Calculated properties

| Formula | Space group | Case | Functional | Remark | Result | experimental value |
|---|---|---|---|---|---|---|
| HfNi3Si4 | Pm | -1.5% biaxial strain in the (010) plane | PET-OMat-S (machine-learned potential) | - | mean atomic volume 13.7 Å³/atom | - |
| magnesium cadmium zinc telluride (MgCdZn4Te6) | Cm | - | MACE-MPA-0 (machine-learned potential) | without LO-TO splitting | highest-frequency Γ mode without LO–TO splitting 228 cm-1 | - |
| Zn2AlNO2 | Cmc21 | - | PBEsol+D3(BJ) | - | effective mass of electrons 0.25 m_0 | - |
| Si8C2SnGe5 | Fmm2 | +1.5% shear strain between [100] and [010] | GGA-PBEsol | - | near-Fermi-level density of states (DOS, window half-width ≈ 0.4 eV) 0.168 states/eV per atom; ΔE vs. the undeformed cell 0.513 meV atom⁻¹; shear stress τ 0.582 GPa | - |
| In2Tl2Al3Sb7 | R3m | - | GGA-PBEsol | - | E_f 0.00 eV/atom | - |
| beryllium ruthenium germanide (Be4RuGe) | F-43m | - | GGA-PBEsol | - | near-Fermi-level density of states (DOS, window half-width ≈ 0.2 eV) 0.150 states/eV per atom; shear modulus (VRH average) 76.86 GPa; E_VRH 200.6 GPa; elastic constant C11 354.2 GPa; elastic constant C12 79.97 GPa; elastic constant C44 51.10 GPa | - |
| sodium tantalum oxide (NaTaO3) | Cmcm | - | r²SCAN | - | mean atomic volume 11.8 Å³/atom | NaTaO3 (Pnma): volume = 11.74 Å³/atom (diffraction) |
| aluminum tantalum carbide (Al2TaC2) | Immm | at 4.5 GPa | HSE | - | mean atomic volume 11.6 Å³/atom | - |
| BiTeSe3 | P21/m | at 0.5 GPa | HSE | - | calculated band gap E_g 0.00 eV | - |
| barium cobalt mercury oxide (Ba2CoHgO4) | P2/m | - | HSE | - | magnetic moment per atom 0.38 μ_B/atom | - |
| ordered SnS0.2Te0.8 | R-3m | at 4 GPa | N12 | - | calculated band gap E_g 0.00 eV | - |
| Ba2Au2Te2Se | C2/m | - | PBEsol+D3 | doubtful: it includes the strain energy of another functional's geometry | E_f -0.96 eV/atom | - |
| Hf-Ti-Mo-Ir compound Hf2Ti2MoIr3 | I-4m2 | - | vdW-DF-cx | doubtful: it includes the strain energy of another functional's geometry | E_f -0.79 eV/atom | - |
| Ti-Ni-Ga compound TiNi6Ga | P4/mmm | +3.6% shear, axes [100] and [001] | HSE12s | - | near-Fermi-level density of states (DOS, window half-width ≈ 0.2 eV) 0.444 states/eV per atom; ΔE vs. the undeformed cell 5.634 meV atom⁻¹; shear stress τ 4.534 GPa | - |
| silver manganese iodide (AgMnI4) | C2 | - | DFT-LDA | not the ground state | magnetic moment per atom 0.00 μ_B/atom | - |
| chromium tantalum niobium germanide (CrTa4NbGe6) | P2/m | - | DFT-LDA | doubtful: it includes the strain energy of another functional's geometry | E_f 0.11 eV/atom | - |
| MgCd4Zn3S8 | P3m1 | +0.8% uniaxial strain along [0001] | r²SCAN | - | a-axis lattice constant 3.987 Å; lattice constant c 26.61 Å; theoretical density 4.202 g/cm3; average distance from each atom to its closest neighbor 2.422 Å; minimum distance from Mg to its nearest neighbors 2.438 Å; largest Mg–ligand distance in the first coordination shell 2.451 Å | - |
| Mn-Co-Pt-Fe compound Mn2CoPt2Fe3 | Amm2 | - | r²SCAN | - | mean atomic volume 13.3 Å³/atom | - |
| TiTaMo4 | F-43m | - | rev-vdW-DF2 | - | calculated band gap E_g 0.00 eV | - |
| thorium zirconium titanium oxide (ThZrTiO6) | Cm | uniaxially strained by +1.6% along [100], zero transverse strain | HSE | - | calculated band gap E_g 4.97 eV | - |
| Mo-Ru-Cu compound Mo3Ru2Cu3 | R32 | - | HISS | - | near-Fermi-level density of states (DOS, window half-width ≈ 0.2 eV) 0.378 states/eV per atom; shear modulus (VRH average) 83.43 GPa; E_VRH 223.2 GPa; elastic constant C11 366.8 GPa; elastic constant C12 171.4 GPa; elastic constant C13 165.6 GPa | - |
| CoAl2 | Fm-3m | - | r²SCAN | - | bulk modulus K 127 GPa | - |
| Xe | Im-3m | +1.2% shear, axes [001] and [110] | r2SCAN+D3(BJ) | - | calculated direct band gap 6.920 eV | unstrained Xe (Fm-3m): band gap = 9.3 eV (exciton series limit in absorption and reflection) |
| KAsH4 | C2 | on the lattice of RbAsH4 | DD-r2SCANH | - | calculated band gap E_g 3.72 eV | - |
| Co-Al compound Co2Al3 | I4/mmm | at 4.5 GPa | GGA-PBEsol | doubtful | largest Al–ligand distance in the first coordination shell 2.915 Å | - |
| Ga5Al3Se5S3 | P3m1 | at 1.5 GPa | HSE12 | - | calculated direct band gap 2.643 eV | - |
| Na2BeGeAs2 | P3m1 | - | HSE | - | E_f -0.40 eV/atom | - |
| Na2CuPS4 | I-42m | - | HSE | - | calculated direct band gap 2.482 eV; median of the energy distribution of optical transitions 6.859 eV | - |
| SnCl2F | I4/mmm | - | AM05 | - | E_f -1.36 eV/atom | - |
| SrRhO6Cl | P312 | - | TPSS | - | calculated band gap E_g 1.77 eV | - |
| MgIn2S3 | P-3m1 | - | TM | - | near-Fermi-level density of states (DOS, window half-width ≈ 0.2 eV) 0.381 states/eV per atom | - |
| Al5P2As2Sb | R3m | - | GGA-PBEsol | - | mean atomic volume 23.1 Å³/atom | - |